Relaxed structures from a DFT study of interstitial Mo in ZnS (F-43m)

They can include metastable forms and reference structures, such as a clean host or a free molecule. Learned potentials proposed many of the starting structures, and made any amorphous part.

A periodic cell (MoS64Zn64), relaxed in r2SCAN:
129
Lattice="-10.7802 0 10.7802 0 10.7802 10.7802 -10.7802 10.7802 0" pbc="T T T"
Zn -2.693 0.01 2.691
Zn -5.388 2.699 2.696
Zn -8.085 5.395 2.693
Zn -2.697 5.389 2.697
Zn -10.781 8.091 2.695
Zn -5.394 8.086 2.692
Zn -8.09 10.782 2.696
S -4.044 4.044 4.045
S -6.738 6.738 4.043
S -9.432 9.432 4.045
S -12.127 12.131 4.043
Zn -8.085 2.696 5.391
Zn -2.696 2.699 5.389
Zn -10.784 5.396 5.39
Zn -5.392 5.393 5.391
Zn -8.085 8.087 5.391
Zn -2.693 8.086 5.393
Zn -10.78 10.782 5.387
Zn -5.393 10.786 5.392
S -6.738 4.042 6.739
S -9.434 6.738 6.738
S -4.043 6.737 6.738
S -12.128 9.43 6.731
S -6.738 9.433 6.738
S -14.824 12.131 6.735
S -9.432 12.127 6.732
S -12.131 14.823 6.736
Zn -10.781 2.699 8.088
Zn -5.392 2.696 8.085
Zn -8.085 5.394 8.085
Zn -2.694 5.395 8.085
Zn -10.784 8.086 8.083
Zn -5.391 8.087 8.085
Zn -13.457 10.801 8.064
Zn -8.084 10.786 8.083
Zn -2.697 10.782 8.089
Zn -10.809 13.449 8.068
Zn -16.048 8.214 8.209
Zn -8.221 16.04 8.22
S -9.432 4.045 9.432
S -12.129 6.731 9.429
S -6.738 6.738 9.434
S -9.426 9.425 9.426
S -4.045 9.431 9.432
S -17.523 12.131 9.433
S -12.131 12.121 9.444
S -6.732 12.127 9.431
S -14.828 14.828 9.428
S -12.131 17.522 9.436
S -14.758 9.492 9.5
S -9.505 14.744 9.507
Zn -10.785 0.01 10.783
Zn -13.476 2.701 10.78
Zn -8.088 2.699 10.78
Zn -10.78 5.39 10.779
Zn -5.391 5.394 10.783
Zn -13.454 8.064 10.805
Zn -8.084 8.086 10.784
Zn -2.696 8.09 10.781
Zn -16.195 10.801 10.801
Zn -10.773 10.771 10.773
Zn -5.387 10.782 10.779
Zn -8.067 13.449 10.809
Zn -13.484 13.483 10.773
Zn -10.806 16.19 10.805
S -12.129 4.045 12.128
S -14.828 6.731 12.129
S -9.429 6.731 12.129
S -17.527 9.43 12.13
S -12.127 9.437 12.13
S -6.731 9.43 12.127
S -20.213 12.131 12.129
S -14.814 12.121 12.126
S -9.442 12.121 12.133
S -4.043 12.132 12.126
S -17.52 14.823 12.126
S -12.128 14.81 12.13
S -6.735 14.824 12.131
S -14.821 17.522 12.126
S -9.435 17.523 12.131
S -12.128 20.217 12.128
Zn -16.19 13.449 13.449
Zn -10.783 2.699 13.474
Zn -10.802 8.063 13.455
Zn -13.484 10.772 13.484
Zn -8.062 10.801 13.457
Zn -10.773 13.483 13.484
Zn -18.86 16.172 13.492
Zn -13.453 16.191 13.453
Zn -16.163 18.869 13.49
S -12.128 6.73 14.829
S -14.831 9.425 14.831
S -9.497 9.492 14.76
S -17.525 12.127 14.825
S -12.125 12.121 14.816
S -6.733 12.13 14.825
S -14.751 14.744 14.752
S -20.218 14.823 14.819
S -9.428 14.829 14.829
S -17.499 17.51 14.816
S -12.126 17.523 14.822
S -14.818 20.226 14.816
Zn -8.208 8.213 16.049
Zn -16.038 16.041 16.036
Zn -10.801 10.801 16.196
Zn -13.448 13.449 16.19
Zn -18.868 13.496 16.169
Zn -21.545 16.172 16.178
Zn -13.492 18.871 16.161
Zn -16.17 21.552 16.171
S -12.129 9.429 17.527
S -14.825 12.126 17.524
S -9.432 12.131 17.523
S -17.52 14.823 17.517
S -12.126 14.824 17.521
S -20.221 17.511 17.537
Mo -17.52 17.526 17.517
S -14.818 17.515 17.5
S -17.516 20.227 17.521
Zn -16.171 13.496 18.865
Zn -13.494 16.174 18.858
Zn -21.547 18.869 18.874
Zn -18.866 21.552 18.867
S -12.13 12.132 20.213
S -14.821 14.825 20.216
S -17.537 17.515 20.22
S -20.221 20.226 20.219
Zn -16.179 16.174 21.543
Zn -18.876 18.87 21.546

A periodic cell (MoS64Zn64, charge +1, atomic moments summing to 0.9 μB), relaxed in r2SCAN:
129
Lattice="-10.7802 0 10.7802 0 10.7802 10.7802 -10.7802 10.7802 0" pbc="T T T"
Zn -0.008 0.015 0.006
Zn -2.692 2.697 0.004
Zn -2.688 0.015 2.688
Zn -5.382 2.703 2.697
Zn -8.084 5.395 2.699
Zn -2.696 5.39 2.696
Zn -10.78 8.095 2.695
Zn -5.394 8.091 2.701
Zn -8.09 10.786 2.7
S -4.041 4.047 4.042
S -6.739 6.74 4.045
S -9.434 9.435 4.041
S -12.125 12.132 4.044
Zn -5.372 0.016 5.378
Zn -8.083 2.707 5.392
Zn -2.696 2.702 5.383
Zn -10.776 5.396 5.391
Zn -5.389 5.396 5.389
Zn -8.085 8.092 5.389
Zn -2.702 8.091 5.393
Zn -10.775 10.786 5.385
Zn -5.393 10.787 5.393
S -6.737 4.049 6.738
S -9.43 6.74 6.736
S -4.044 6.74 6.739
S -12.129 9.426 6.729
S -6.737 9.436 6.738
S -14.824 12.136 6.738
S -9.418 12.142 6.728
S -12.129 14.83 6.733
Zn -8.102 0.017 8.102
Zn -10.778 2.702 8.092
Zn -5.392 2.708 8.084
Zn -13.475 5.388 8.094
Zn -8.086 5.395 8.086
Zn -2.7 5.395 8.084
Zn -10.773 8.091 8.081
Zn -5.39 8.092 8.085
Zn -13.452 10.805 8.054
Zn -8.082 10.786 8.082
Zn -2.7 10.786 8.089
Zn -10.822 13.436 8.05
Zn -10.774 18.876 8.108
Zn -16.038 8.228 8.211
Zn -8.297 16.053 8.296
S -9.433 4.047 9.434
S -12.124 6.741 9.427
S -6.736 6.74 9.431
S -9.429 9.439 9.43
S -4.041 9.435 9.434
S -17.52 12.136 9.429
S -12.132 12.116 9.435
S -6.727 12.142 9.418
S -14.823 14.826 9.434
S -12.129 17.519 9.433
S -14.752 9.495 9.504
S -9.533 14.709 9.535
Zn -8.093 2.702 10.778
Zn -16.162 5.389 10.778
Zn -10.779 5.39 10.779
Zn -5.391 5.396 10.776
Zn -13.442 8.063 10.813
Zn -8.081 8.091 10.774
Zn -2.696 8.095 10.779
Zn -16.204 10.806 10.802
Zn -10.774 10.778 10.776
Zn -5.385 10.785 10.775
Zn -8.049 13.436 10.822
Zn -13.484 13.474 10.772
Zn -10.82 16.189 10.82
Zn -8.109 18.878 10.773
S -12.128 4.048 12.128
S -14.829 6.741 12.13
S -9.426 6.741 12.124
S -17.527 9.426 12.126
S -12.127 9.439 12.129
S -6.728 9.426 12.13
S -20.211 12.132 12.13
S -14.822 12.117 12.122
S -9.432 12.116 12.136
S -4.045 12.132 12.125
S -17.523 14.83 12.125
S -12.128 14.797 12.129
S -6.731 14.83 12.13
S -14.822 17.519 12.127
S -9.432 17.519 12.129
S -12.128 20.219 12.128
Zn -10.812 8.064 13.443
Zn -16.206 13.437 13.434
Zn -13.437 16.189 13.437
Zn -10.784 2.697 13.471
Zn -8.095 5.387 13.474
Zn -13.48 10.778 13.48
Zn -8.048 10.807 13.456
Zn -10.771 13.474 13.484
Zn -16.146 18.877 13.481
S -14.724 14.711 14.725
S -12.13 6.741 14.829
S -14.826 9.439 14.826
S -9.502 9.496 14.754
S -17.528 12.142 14.838
S -12.121 12.117 14.822
S -6.733 12.136 14.829
S -20.218 14.832 14.817
S -9.432 14.826 14.823
S -17.481 17.486 14.838
S -12.126 17.519 14.822
S -14.818 20.228 14.819
Zn -8.214 8.226 16.041
Zn -15.96 16.058 15.961
Zn -13.48 18.878 16.147
Zn -10.779 5.388 16.161
Zn -10.802 10.806 16.204
Zn -13.434 13.437 16.206
Zn -18.865 13.527 16.171
S -12.125 9.425 17.527
S -14.838 12.142 17.528
S -9.428 12.136 17.52
S -12.125 14.83 17.523
S -17.52 14.949 17.519
Mo -17.518 17.54 17.517
S -14.837 17.488 17.481
S -17.518 20.24 17.52
S -20.193 17.485 17.557
Zn -16.172 13.528 18.864
S -12.131 12.133 20.211
S -14.817 14.832 20.219
S -17.557 17.487 20.192
S -20.218 20.228 20.217

A periodic cell (MoS64Zn64, charge +3, atomic moments summing to 2.6 μB), relaxed in r2SCAN:
129
Lattice="-10.7802 0 10.7802 0 10.7802 10.7802 -10.7802 10.7802 0" pbc="T T T"
Zn -0.022 0.027 0.017
Zn -2.678 2.682 0.017
Zn -5.346 5.348 0.027
Zn -8.134 8.136 0.032
Zn -2.678 0.027 2.675
Zn -5.381 2.705 2.701
Zn -0.021 2.682 2.676
Zn -8.08 5.398 2.713
Zn -2.702 5.382 2.701
Zn -10.776 8.099 2.7
Zn -5.396 8.082 2.713
Zn -8.097 10.777 2.701
S -4.047 4.047 4.047
S -6.737 6.738 4.046
S -9.429 9.428 4.048
S -12.128 12.13 4.051
Zn -5.344 0.038 5.343
Zn -0.031 5.348 5.344
Zn -13.444 8.136 5.341
Zn -8.133 13.451 5.343
Zn -8.081 2.718 5.394
Zn -2.701 2.704 5.381
Zn -10.763 5.398 5.396
Zn -5.395 5.396 5.394
Zn -8.081 8.083 5.394
Zn -2.715 8.083 5.394
Zn -10.775 10.777 5.38
Zn -5.396 10.765 5.395
S -6.738 4.046 6.738
S -9.43 6.738 6.739
S -4.046 6.738 6.737
S -12.133 9.423 6.741
S -6.738 9.43 6.738
S -14.833 12.125 6.741
S -9.422 12.132 6.739
S -12.125 14.834 6.739
Zn -10.83 13.428 8.049
Zn -8.133 0.038 8.132
Zn -10.775 2.705 8.094
Zn -5.396 2.718 8.08
Zn -13.449 5.348 8.13
Zn -8.082 5.396 8.081
Zn -2.715 5.398 8.079
Zn -10.763 8.082 8.081
Zn -5.395 8.083 8.081
Zn -0.033 8.136 8.132
Zn -13.428 10.832 8.051
Zn -8.08 10.765 8.08
Zn -2.703 10.776 8.094
Zn -5.345 13.452 8.131
Zn -15.969 8.306 8.286
Zn -8.298 15.966 8.295
S -9.43 4.047 9.428
S -12.132 6.739 9.422
S -6.739 6.738 9.43
S -9.431 9.431 9.43
S -4.047 9.429 9.428
S -17.516 12.126 9.423
S -12.128 12.128 9.445
S -6.738 12.132 9.421
S -14.826 14.826 9.43
S -12.125 17.516 9.422
S -9.548 14.704 9.549
S -14.707 9.546 9.551
Zn -8.097 2.705 10.774
Zn -10.775 5.383 10.774
Zn -5.397 5.398 10.761
Zn -13.427 8.049 10.83
Zn -8.081 8.083 10.761
Zn -2.701 8.099 10.774
Zn -16.207 10.832 10.829
Zn -10.771 10.773 10.771
Zn -5.381 10.777 10.773
Zn -8.048 13.428 10.83
Zn -13.486 13.487 10.77
Zn -10.829 16.207 10.829
S -12.129 4.052 12.127
S -14.834 6.739 12.125
S -9.423 6.74 12.131
S -17.517 9.423 12.125
S -12.129 9.445 12.127
S -6.74 9.423 12.131
S -20.207 12.13 12.128
S -14.812 12.128 12.128
S -9.445 12.128 12.127
S -4.052 12.131 12.126
S -17.517 14.834 12.131
S -12.128 14.811 12.128
S -6.738 14.835 12.124
S -14.834 17.516 12.131
S -9.422 17.517 12.125
S -12.129 20.209 12.127
Zn -8.132 5.348 13.445
Zn -10.831 8.05 13.425
Zn -5.343 8.136 13.442
Zn -8.05 10.832 13.426
Zn -16.209 13.428 13.425
Zn -13.427 16.207 13.426
Zn -13.486 10.773 13.485
Zn -10.771 13.487 13.485
S -9.55 9.547 14.705
S -14.708 14.704 14.707
S -12.125 6.74 14.833
S -14.826 9.431 14.826
S -17.518 12.132 14.834
S -12.129 12.128 14.81
S -6.741 12.126 14.833
S -20.223 14.818 14.814
S -9.431 14.826 14.825
S -12.132 17.517 14.834
S -14.817 20.225 14.815
S -17.515 17.516 14.925
Zn -8.29 8.301 15.966
Zn -15.962 15.967 15.955
Zn -10.83 10.832 16.205
Zn -13.426 13.428 16.207
S -12.125 9.423 17.515
S -14.835 12.132 17.517
S -9.424 12.126 17.515
S -12.132 14.835 17.517
S -17.519 14.923 17.517
S -20.11 17.517 17.521
Mo -17.518 17.513 17.518
S -14.926 17.517 17.513
S -17.519 20.11 17.517
S -17.522 17.518 20.11
S -12.13 12.131 20.204
S -14.815 14.817 20.222
S -20.222 20.225 20.22

A periodic cell (MoS27Zn27, charge +3, net moment 3 μB), relaxed in HSE06:
55
Lattice="-8.0852 0 8.0852 0 8.0852 8.0852 -8.0852 8.0852 0" pbc="T T T"
Zn -2.665 2.664 0.012
Zn -5.433 5.433 0.027
Zn -2.654 0.026 2.656
Zn -5.377 2.708 2.71
Zn -0.014 2.662 2.666
Zn -8.06 5.433 2.654
Zn -2.707 5.377 2.709
Zn -5.426 8.072 2.662
S -4.042 4.037 4.046
S -6.727 6.724 4.045
S -9.438 9.435 4.048
Zn -8.084 8.082 5.322
Zn -5.432 0.027 5.434
Zn -8.075 2.663 5.422
Zn -2.708 2.708 5.379
Zn -5.379 5.378 5.38
Zn -0.025 5.431 5.434
Zn -2.663 8.075 5.424
Zn -10.588 5.598 5.582
Zn -5.594 10.59 5.595
S -6.729 4.033 6.731
S -4.04 6.724 6.729
S -12.125 9.436 6.734
S -9.44 12.119 6.734
S -9.327 6.827 6.848
S -6.832 9.321 6.84
Zn -8.085 0.005 8.086
Zn -5.423 2.662 8.074
Zn -8.085 5.304 8.088
Zn -2.653 5.432 8.063
Zn -10.854 8.082 8.088
Zn -5.314 8.082 8.088
Zn -8.085 10.844 8.088
S -6.843 6.829 9.329
S -9.335 9.321 9.339
S -9.441 4.033 9.444
S -12.128 6.723 9.446
S -14.825 9.428 9.434
S -4.042 9.436 9.442
S -6.729 12.12 9.443
S -9.429 14.823 9.431
S -12.117 12.122 9.547
Zn -5.584 5.597 10.594
Zn -10.58 10.592 10.575
Zn -8.086 8.082 10.856
S -9.443 6.724 12.131
S -6.731 9.436 12.129
S -12.129 9.538 12.128
S -14.71 12.121 12.142
Mo -12.126 12.12 12.131
S -9.543 12.124 12.118
S -12.126 14.707 12.133
S -12.138 12.125 14.715
S -9.431 9.428 14.827
S -14.826 14.822 14.828

A periodic cell (MoS27Zn27, charge +2, net moment 2 μB), relaxed in HSE06:
55
Lattice="-8.0852 0 8.0852 0 8.0852 8.0852 -8.0852 8.0852 0" pbc="T T T"
Zn -2.662 0.033 2.668
Zn -5.385 2.713 2.701
Zn -2.706 5.384 2.7
Zn -8.09 10.756 2.68
S -4.042 4.04 4.045
S -6.731 6.725 4.036
S -9.432 9.435 4.055
Zn -8.086 8.073 5.336
Zn -5.421 0.034 5.424
Zn -2.703 2.709 5.385
Zn -5.386 5.385 5.383
Zn -0.013 5.416 5.419
Zn -10.627 5.612 5.538
Zn -5.603 10.598 5.572
S -6.73 4.024 6.727
S -4.034 6.725 6.727
S -12.12 9.438 6.741
S -9.436 12.121 6.74
S -9.331 6.794 6.842
S -6.819 9.311 6.846
Zn -8.089 0.006 8.083
Zn -8.072 5.3 8.1
Zn -2.669 5.415 8.081
Zn -10.841 8.073 8.084
Zn -5.315 8.064 8.103
Zn -13.492 10.758 8.088
Zn -8.082 10.832 8.089
S -9.328 9.31 9.348
S -9.446 4.025 9.441
S -12.138 6.725 9.441
S -6.8 6.781 9.37
S -14.829 9.429 9.43
S -4.041 9.444 9.436
S -6.734 12.131 9.438
S -9.435 14.83 9.431
S -12.089 12.09 9.503
Zn -10.592 10.596 10.574
Zn -5.521 5.584 10.676
Zn -13.494 8.1 10.765
Zn -8.093 13.501 10.758
Zn -8.07 8.065 10.852
S -9.446 6.726 12.135
S -6.737 9.444 12.128
S -12.131 9.539 12.125
Mo -12.14 12.138 12.116
S -9.538 12.113 12.11
S -14.767 12.091 12.168
S -12.101 14.807 12.156
Zn -10.771 8.103 13.485
Zn -8.102 10.766 13.486
S -12.146 12.114 14.715
S -9.434 9.429 14.822
S -14.828 14.829 14.821
Zn -10.77 10.767 16.155
Zn -13.501 13.501 16.163

A periodic cell (MoS27Zn27, charge +1, net moment 1 μB), relaxed in HSE06:
55
Lattice="-8.0852 0 8.0852 0 8.0852 8.0852 -8.0852 8.0852 0" pbc="T T T"
Zn -2.677 0.011 2.683
Zn -5.388 2.704 2.699
Zn -2.704 5.399 2.704
S -4.043 4.038 4.045
S -6.724 6.733 4.025
S -9.433 9.435 4.047
Zn -8.1 8.058 5.332
Zn -5.407 0.011 5.409
Zn -2.697 2.704 5.39
Zn -5.383 5.399 5.384
Zn -8.08 13.483 5.418
Zn -10.657 5.525 5.505
Zn -5.596 10.652 5.595
S -6.723 4.032 6.728
S -4.02 6.732 6.728
S -12.127 9.435 6.738
S -9.428 12.115 6.744
S -9.375 6.759 6.801
S -6.819 9.298 6.827
Zn -8.087 0.023 8.086
Zn -8.084 5.315 8.088
Zn -10.845 8.059 8.074
Zn -5.324 8.059 8.104
Zn -13.472 10.782 8.097
Zn -8.086 10.799 8.089
Zn -10.753 13.484 8.093
Zn -5.418 13.485 8.079
S -9.445 4.032 9.448
S -12.15 6.731 9.448
S -6.794 6.761 9.378
S -9.352 9.301 9.356
S -14.827 9.449 9.432
S -4.04 9.436 9.438
S -6.74 12.117 9.432
S -9.426 14.835 9.429
S -12.079 12.097 9.47
Zn -10.577 10.659 10.581
Zn -5.51 5.521 10.666
Zn -13.476 8.139 10.783
Zn -8.071 8.06 10.846
Zn -16.16 10.782 10.787
Zn -8.09 13.486 10.755
S -6.734 9.435 12.131
S -12.13 9.559 12.13
S -9.465 12.099 12.082
Mo -12.128 12.151 12.129
S -12.127 14.828 12.132
S -9.445 6.732 12.151
S -14.785 12.095 12.181
Zn -10.782 8.14 13.474
Zn -8.095 10.783 13.473
S -9.431 9.45 14.827
S -12.178 12.099 14.784
S -14.831 14.835 14.831
Zn -10.786 10.786 16.159

A periodic cell (MoS27Zn27), relaxed in HSE06:
55
Lattice="-8.0852 0 8.0852 0 8.0852 8.0852 -8.0852 8.0852 0" pbc="T T T"
Zn -5.393 2.699 2.695
S -4.042 4.039 4.045
S -6.734 6.728 4.031
S -9.435 9.43 4.043
Zn -8.088 8.077 5.346
Zn -5.391 5.396 5.391
Zn -10.779 10.783 5.394
Zn -10.667 5.511 5.506
Zn -5.518 10.66 5.52
S -6.729 4.023 6.732
S -4.027 6.726 6.736
S -12.13 9.43 6.737
S -9.432 12.124 6.74
S -9.374 6.773 6.799
S -6.791 9.354 6.799
Zn -8.089 0.022 8.084
Zn -8.084 5.329 8.089
Zn -10.827 8.077 8.085
Zn -5.339 8.076 8.092
Zn -13.459 10.786 8.109
Zn -8.085 10.814 8.087
Zn -10.769 13.474 8.106
S -9.439 4.023 9.445
S -12.142 6.728 9.439
S -6.792 6.773 9.38
S -14.823 9.438 9.434
S -9.373 9.354 9.38
S -4.036 9.431 9.441
S -12.102 12.122 9.445
S -6.738 12.127 9.436
S -9.427 14.835 9.428
Zn -5.502 5.511 10.672
Zn -10.654 10.661 10.651
Zn -10.781 5.396 10.781
Zn -13.475 8.113 10.784
Zn -8.081 8.076 10.832
Zn -16.147 10.786 10.8
Zn -8.107 13.477 10.771
Zn -10.782 16.155 10.788
S -9.436 6.726 12.144
S -12.13 9.449 12.127
S -6.732 9.431 12.136
Mo -12.13 12.141 12.128
S -9.446 12.127 12.104
S -12.125 14.817 12.134
S -14.81 12.123 12.156
Zn -10.786 8.113 13.47
Zn -8.11 10.789 13.459
Zn -16.151 13.474 13.488
Zn -13.472 16.156 13.476
S -9.437 9.441 14.822
S -12.154 12.128 14.814
S -14.83 14.835 14.831
Zn -10.798 10.79 16.15
Zn -13.488 13.477 16.153

A periodic cell (MoS27Zn27, charge +4, net moment 2 μB), relaxed in HSE06:
55
Lattice="-8.0852 0 8.0852 0 8.0852 8.0852 -8.0852 8.0852 0" pbc="T T T"
Zn -0.171 0.165 0.17
Zn -2.557 2.553 0.165
Zn -5.41 5.415 0.321
Zn -2.553 0.164 2.557
Zn -0.17 2.548 2.555
Zn -5.395 2.739 2.735
Zn -8.067 5.402 2.74
Zn -2.739 5.389 2.74
Zn -5.41 8.065 2.744
S -4.059 4.05 4.064
S -6.743 6.732 4.063
S -9.44 9.436 4.103
Zn -5.401 0.341 5.401
Zn -8.071 2.737 5.41
Zn -2.735 2.739 5.4
Zn -10.486 5.407 5.402
Zn -5.403 5.398 5.404
Zn -0.322 5.41 5.405
Zn -8.061 8.063 5.399
Zn -2.743 8.065 5.409
Zn -5.401 10.502 5.403
S -6.744 4.049 6.745
S -4.059 6.732 6.745
S -9.412 6.779 6.793
S -6.779 9.41 6.784
S -12.098 9.469 6.796
S -9.468 12.099 6.787
Zn -5.411 2.738 8.073
Zn -8.066 5.387 8.068
Zn -2.739 5.402 8.069
Zn -10.77 8.114 8.119
Zn -5.393 8.064 8.064
Zn -8.107 10.774 8.11
S -9.445 4.087 9.447
S -6.79 6.782 9.414
S -9.444 9.447 9.444
S -4.095 9.437 9.443
S -12.107 12.098 9.423
S -9.445 14.784 9.449
S -12.098 6.782 9.479
S -14.795 9.436 9.453
S -6.782 12.098 9.472
Zn -5.403 5.408 10.488
Zn -8.119 8.115 10.768
Zn -10.78 10.774 10.779
S -9.476 6.784 12.099
S -12.107 9.411 12.109
S -6.793 9.47 12.097
S -9.42 12.097 12.107
S -14.794 12.165 12.183
S -12.155 14.807 12.16
Mo -13.489 13.516 13.489
S -9.451 9.438 14.795
S -12.18 12.168 14.796
S -14.818 14.809 14.821

A periodic cell (MoS27Zn27, charge +6), relaxed in HSE06:
55
Lattice="-8.0852 0 8.0852 0 8.0852 8.0852 -8.0852 8.0852 0" pbc="T T T"
Zn -0.204 0.195 0.204
Zn -2.485 2.474 0.211
Zn -5.407 5.421 0.44
Zn -2.488 0.197 2.493
Zn -0.212 2.472 2.489
Zn -5.369 2.734 2.731
Zn -8.045 5.4 2.739
Zn -2.733 5.361 2.734
Zn -5.406 8.043 2.741
S -4.051 4.042 4.055
S -6.728 6.718 4.058
S -9.429 9.418 4.103
Zn -5.392 0.454 5.39
Zn -8.053 2.735 5.411
Zn -2.731 2.734 5.375
Zn -10.343 5.423 5.378
Zn -5.391 5.385 5.393
Zn -0.442 5.42 5.403
Zn -8.042 8.042 5.382
Zn -2.741 8.044 5.406
Zn -5.398 10.351 5.388
S -6.73 4.043 6.732
S -4.053 6.719 6.73
S -9.393 6.789 6.808
S -6.788 9.395 6.794
S -12.071 9.468 6.801
S -9.462 12.074 6.789
Zn -2.738 5.401 8.048
Zn -5.374 8.044 8.045
Zn -5.413 2.735 8.055
Zn -8.049 5.361 8.052
Zn -10.754 8.119 8.118
Zn -8.107 10.762 8.11
S -9.433 4.08 9.436
S -6.804 6.793 9.393
S -14.77 9.418 9.439
S -9.436 9.446 9.435
S -4.094 9.42 9.433
S -12.084 12.075 9.408
S -9.432 14.758 9.436
S -12.065 6.789 9.477
S -6.784 12.073 9.466
Zn -5.383 5.42 10.348
Zn -8.118 8.12 10.75
Zn -10.763 10.763 10.761
S -9.476 6.792 12.063
S -12.08 9.396 12.08
S -6.799 9.47 12.069
S -9.406 12.074 12.084
S -14.737 12.203 12.22
S -12.199 14.743 12.207
Mo -13.476 13.473 13.48
S -12.217 12.206 14.737
S -9.436 9.419 14.77
S -14.752 14.741 14.755

A periodic cell (MoS27Zn27, charge +5, net moment 1 μB), relaxed in HSE06:
55
Lattice="-8.0852 0 8.0852 0 8.0852 8.0852 -8.0852 8.0852 0" pbc="T T T"
Zn -0.196 0.187 0.197
Zn -2.518 2.51 0.2
Zn -5.413 5.422 0.368
Zn -2.523 0.187 2.528
Zn -0.203 2.509 2.525
Zn -5.388 2.746 2.739
Zn -8.058 5.404 2.744
Zn -2.746 5.383 2.739
Zn -5.413 8.055 2.749
S -4.059 4.052 4.066
S -6.742 6.73 4.067
S -9.441 9.43 4.111
Zn -5.405 0.395 5.404
Zn -8.066 2.741 5.413
Zn -2.74 2.741 5.396
Zn -10.421 5.421 5.4
Zn -5.402 5.396 5.405
Zn -0.388 5.422 5.406
Zn -8.055 8.058 5.398
Zn -2.749 8.06 5.41
Zn -5.404 10.44 5.402
S -6.745 4.052 6.744
S -4.059 6.73 6.742
S -9.41 6.791 6.809
S -6.784 9.408 6.795
S -12.095 9.475 6.805
S -9.466 12.093 6.793
Zn -5.417 2.745 8.069
Zn -8.06 5.382 8.068
Zn -2.746 5.405 8.064
Zn -10.771 8.125 8.127
Zn -5.388 8.056 8.059
Zn -8.108 10.773 8.117
S -9.444 4.088 9.448
S -6.798 6.792 9.411
S -4.1 9.433 9.444
S -9.446 9.455 9.445
S -12.105 12.094 9.421
S -9.444 14.775 9.449
S -12.092 6.79 9.48
S -14.788 9.432 9.452
S -6.784 12.093 9.474
Zn -5.4 5.417 10.438
Zn -8.12 8.126 10.761
Zn -10.781 10.775 10.774
S -9.48 6.794 12.082
S -12.102 9.409 12.099
S -6.797 9.476 12.087
S -9.422 12.093 12.102
S -14.772 12.192 12.206
S -12.177 14.782 12.199
Mo -13.489 13.497 13.488
S -9.448 9.432 14.786
S -12.205 12.195 14.77
S -14.795 14.783 14.781

A periodic cell (MoS27Zn27, charge -2, net moment 2 μB), relaxed in HSE06:
55
Lattice="-8.0852 0 8.0852 0 8.0852 8.0852 -8.0852 8.0852 0" pbc="T T T"
Zn -5.393 5.236 0.266
Zn -2.388 0.27 2.43
Zn -2.684 5.364 2.726
S -6.763 6.734 4.029
S -9.332 9.547 4.047
S -4.056 4.026 4.051
Zn -5.412 5.399 5.385
Zn -8.169 8.032 5.386
Zn -2.716 8.069 5.418
Zn -10.796 10.77 5.433
Zn -5.371 10.486 5.525
S -12.177 9.395 6.645
S -6.747 4.041 6.73
S -9.525 6.682 6.698
S -9.469 12.171 6.71
S -4.068 6.731 6.76
S -6.835 9.298 6.821
Zn -8.091 5.445 8.043
Zn -10.85 8.087 8.019
Zn -8.138 10.825 8.045
Zn -10.657 2.715 8.089
Zn -13.406 10.782 8.071
Zn -10.819 13.431 8.113
Zn -5.395 8.053 8.159
S -9.348 14.813 9.315
S -14.807 9.438 9.404
S -9.517 9.46 9.399
S -4.024 9.511 9.362
S -9.374 4.068 9.453
S -12.074 6.692 9.484
S -6.775 6.733 9.47
S -12.201 12.204 9.464
S -6.836 12.035 9.571
Zn -13.481 8.078 10.744
Zn -8.138 8.141 10.744
Zn -5.393 10.717 10.829
Zn -16.083 10.836 10.76
Zn -10.857 10.847 10.768
Zn -8.184 13.476 10.831
Zn -5.429 5.701 11.118
S -11.752 15.148 11.772
S -14.464 11.777 11.99
S -9.506 6.797 12.092
S -12.091 9.351 12.121
S -6.76 9.393 12.144
S -9.548 12.169 12.178
Zn -13.454 15.859 13.199
Zn -8.109 5.543 13.389
Zn -8.102 10.828 13.413
Zn -11.14 13.602 13.392
Mo -13.818 13.252 13.745
S -9.41 9.433 14.781
S -12.184 11.944 14.962
S -14.454 15.032 15.203
Zn -8.052 8.113 16.094

A periodic cell (MoS27Zn27, charge -1, net moment 3 μB), relaxed in HSE06:
55
Lattice="-8.0852 0 8.0852 0 8.0852 8.0852 -8.0852 8.0852 0" pbc="T T T"
Zn -0.11 0.1 0.033
Zn -2.632 0.085 2.65
Zn -5.39 2.704 2.707
Zn -8.108 5.407 2.709
S -4.05 4.045 4.047
S -6.747 6.74 4.038
S -9.409 9.47 4.061
Zn -5.318 0.167 5.33
Zn -10.719 5.404 5.335
Zn -5.307 10.595 5.344
Zn -2.688 2.732 5.393
Zn -5.406 5.394 5.388
Zn -2.692 8.049 5.379
Zn -8.08 8.097 5.396
Zn -8.174 13.501 5.6
S -6.736 4.023 6.736
S -9.415 6.727 6.732
S -12.055 9.483 6.75
S -4.068 6.736 6.75
S -6.734 9.42 6.752
S -9.532 12.102 6.824
Zn -10.774 2.734 8.088
Zn -8.072 5.389 8.084
Zn -2.757 5.392 8.121
Zn -10.826 8.029 8.083
Zn -5.403 8.089 8.106
Zn -13.48 10.755 8.097
Zn -8.103 10.783 8.083
Zn -5.582 13.36 8.103
S -9.429 4.058 9.442
S -12.161 6.628 9.383
S -6.725 6.719 9.449
S -9.429 9.356 9.42
S -4.044 9.464 9.419
S -12.123 12.102 9.441
S -9.447 14.819 9.422
S -14.852 9.454 9.459
S -6.815 12.066 9.525
Zn -13.484 8.027 10.687
Zn -8.087 2.731 10.788
Zn -10.799 5.416 10.783
Zn -8.099 8.032 10.819
Zn -10.767 10.737 10.752
Zn -13.425 13.504 10.785
S -12.079 9.296 12.036
S -14.603 11.934 12.002
S -6.753 9.45 12.085
S -9.419 12.098 12.085
S -12.029 14.903 12.074
S -9.445 6.687 12.158
Zn -8.092 10.775 13.465
Mo -13.818 13.531 13.703
S -11.975 11.991 14.625
S -9.485 9.456 14.794
S -14.613 15.326 15.048
